Crystal & Space group & System & Method & Remark & Result & measured \\
\hline
ordered PbS$_{0.2}$Te$_{0.8}$ & I4/mmm, No. 139 & under biaxial strain of +1.5% in the (001) plane & GFN1-xTB (tight binding) & - & elastic strain energy 10.16 meV atom⁻¹; mean biaxial stress (tension positive) 3.695 GPa & - \\
Y2ZrO5 & Pnma & +3% uniaxial strain along [001] & PBEsol & doubtful & hole effective mass (harmonic mean over directions) 3.930 mₑ & - \\
Ag$_2$O$_3$ & Fdd2, No. 43 & ε_[001] = -1.5%, uniaxial & PBE & doubtful & m$_e$* 0.90 mₑ & - \\
β-SrCN$_2$ & - & - & PBE & - & average volume per atom 17.6 Å³/atom & volume = 17.12 Å³/atom (293 K, diffraction) \\
In$_3$Ga$_2$AlN$_6$ & Cm, No. 8 & - & PBE & - & a-axis length 12.44 Å; length of lattice vector b 3.369 Å; c-axis lattice parameter 8.080 Å; crystallographic density D$_x$ 6.041 g/cm^3; mean nearest-neighbour (NN) spacing 2.016 Å; conventional unit cell angle β 105.0 degrees & - \\
SbNbS4 & P-6m2 & - & PBE+D3(BJ) & - & E$_f$ -0.55 eV/atom & - \\
LuZnFeO$_4$ & R3m, No. 160 & - & PBEsol & - & density of states within about 0.2 eV of the Fermi energy 0.515 states/eV per atom; spin polarization near E$_F$ -83.14 %; max. atomic spin moment m$_s$ 2.552 μB & - \\
fcc Pd & - & - & LDA & - & density of states within about 0.2 eV of the Fermi energy 2.128 states/eV per atom; Fermi velocity averaged over the Fermi surface 2.960 10⁵ m/s; modulus of rigidity (Hill average) 59.76 GPa; Young's modulus (Voigt–Reuss–Hill average) 165.1 GPa; elastic stiffness constant C$_{11}$ 272.6 GPa; elastic stiffness constant C$_{12}$ 211.3 GPa & shear modulus = 44.1 GPa (polycrystal, 293 K), Young's modulus = 117 GPa (99.5% purity), C11 = 227 GPa (cubic, single crystal, 298 K, adiabatic), C12 = 176 GPa (single crystal, 300 K) \\
GaBNP & P3m1, No. 156 & at p = 15 GPa & PBE & without LO-TO splitting & maximum zone-center phonon frequency (no LO-TO splitting) 938 cm-1 & - \\
Ga$_4$Al$_3$N$_4$As$_3$ & Cm, No. 8 & - & LDA & doubtful: it includes the strain energy of another functional's geometry & E$_f$ -0.57 eV/atom & - \\
gamma-HFeO$_2$ & Cmcm, No. 63 & - & PBEsol & not the ground state; doubtful: the run may have ended in a false, metastable or unconverged electronic or spin state & total magnetic moment per atom 0.94 μB per atom & - \\
ordered Ge$_{0.125}$Si$_{0.875}$C & P3m1, No. 156 & - & r2SCAN & - & hole effective mass (harmonic mean over directions) 0.598 mₑ & - \\
Sn2CoTaO6 & Fm-3m & - & SevenNet-l3i5 (machine-learned potential) & - & average volume per atom 12.6 Å³/atom & - \\
orthorhombic LaYO3 & Pnma & - & r2SCAN & doubtful & m$_e$* 2.35 mₑ & - \\
V$_2$WNb$_2$C$_5$ & R-3m, No. 166 & - & rev-vdW-DF2 & - & average volume per atom 10.2 Å³/atom & - \\
rhombohedral BiFeO$_3$ & R3c, No. 161 & [11-20] axis strained by +1%, remaining dimensions unchanged & PBE & not the ground state & total magnetic moment per atom 0.79 μB per atom & BiFeO3 (perovskite): saturation moment per atom = 0.01 μB (in a saturating field, 5 K, weak ferromagnetism of canted antiferromagnet, epitaxial film, SQUID magnetometry) \\